DFT results

* molybdenum, +4.5% shear strain between [110] and [001]: PBEsol dimensionless electron–phonon coupling λel-ph 0.434, mean free path of electrons at 300 K 12.54 nm [measured: unstrained Mo (bcc, Im-3m): electron–phonon coupling constant = 0.41]
* LaIn3 (space group Pm-3m): r2SCAN (remark: doubtful) dimensionless electron–phonon coupling λel-ph 0.594 [measured: electron–phonon coupling constant = 0.44 (by McMillan's formula, from Tc and heat capacity)]
* iridium(IV) oxide (space group P42/mnm), -1.5% biaxial strain in the (100) plane: PBEsol dimensionless electron–phonon coupling λel-ph 0.162, mean free path of electrons at 300 K 15.75 nm
* C54 TiSi2 (space group Fddd): PBEsol dimensionless electron–phonon coupling λel-ph 0.272, mean free path of electrons at 300 K 12.36 nm
* aluminium: r2SCAN dimensionless electron–phonon coupling λel-ph 0.373, mean free path of electrons at 300 K 27.24 nm [measured: electron–phonon coupling constant = 0.38 (by McMillan's formula)]
* body-centered cubic elemental potassium: r2SCAN dimensionless electron–phonon coupling λel-ph 0.100, mean free path of electrons at 300 K 67.72 nm [measured: electron–phonon coupling constant = 0.13 (empirical, from tunnelling, Tc and specific heat)]
* bcc elemental tantalum: r2SCAN dimensionless electron–phonon coupling λel-ph 1.017, mean free path of electrons at 300 K 3.366 nm [measured: electron–phonon coupling constant = 0.65 (empirical value)]
* palladium: r2SCAN dimensionless electron–phonon coupling λel-ph 0.394, mean free path of electrons at 300 K 7.825 nm
* rock-salt LuS (space group Fm-3m): PBEsol (remark: doubtful) dimensionless electron–phonon coupling λel-ph 0.724
* rock-salt yttrium monoselenide (space group Fm-3m): r2SCAN dimensionless electron–phonon coupling λel-ph 1.062, mean free path of electrons at 300 K 2.563 nm
* TiAgCuAl (space group P4mm): r2SCAN (remark: doubtful) dimensionless electron–phonon coupling λel-ph 0.346
* rock-salt NbC (space group Fm-3m): PBEsol dimensionless electron–phonon coupling λel-ph 0.803, mean free path of electrons at 300 K 4.094 nm [measured: electron–phonon coupling constant = 0.6 (rock salt, powder, by McMillan's formula, specific heat and Tc with McMillan formula)]
* α-calcium metal: PBEsol (remark: doubtful) dimensionless electron–phonon coupling λel-ph 0.144
* WNbMo2 (space group Fm-3m), on the lattice of TaNbMo2: r2SCAN (remark: doubtful) dimensionless electron–phonon coupling λel-ph 0.281
* rutile ruthenia, +2.25% uniaxial strain along [110], other dimensions held: PBEsol dimensionless electron–phonon coupling λel-ph 1.406, mean free path of electrons at 300 K 4.070 nm
* δ′-LiAl3 (space group Pm-3m): PBEsol dimensionless electron–phonon coupling λel-ph 0.374, mean free path of electrons at 300 K 17.76 nm
* metallic silver: r2SCAN dimensionless electron–phonon coupling λel-ph 0.139, mean free path of electrons at 300 K 49.50 nm [measured: electron–phonon coupling constant = 0.1 (empirical, from tunnelling, Tc and specific heat)]
* Cr3Si-type Mo3Al: PBEsol dimensionless electron–phonon coupling λel-ph 0.295, mean free path of electrons at 300 K 7.962 nm
* B2 PdCu: PBEsol dimensionless electron–phonon coupling λel-ph 0.114, mean free path of electrons at 300 K 27.39 nm
* trinickel silicide (space group Pm-3m): PBEsol (remark: doubtful) dimensionless electron–phonon coupling λel-ph 0.109, mean free path of electrons at 300 K 10.90 nm
* CsCl-type MgAg: PBEsol dimensionless electron–phonon coupling λel-ph 0.229, mean free path of electrons at 300 K 25.54 nm
* AuCu3-type ScIn3 (space group Pm-3m): PBEsol dimensionless electron–phonon coupling λel-ph 0.505, mean free path of electrons at 300 K 8.300 nm
* elemental lithium (space group Im-3m), at 1 GPa: PBEsol dimensionless electron–phonon coupling λel-ph 0.525, mean free path of electrons at 300 K 11.11 nm [measured: Li (phase not stated) at ambient pressure: electron–phonon coupling constant = 0.41 (empirical, from tunnelling, Tc and specific heat)]
* purple plague (gold dialuminide): PBEsol dimensionless electron–phonon coupling λel-ph 0.329, mean free path of electrons at 300 K 18.79 nm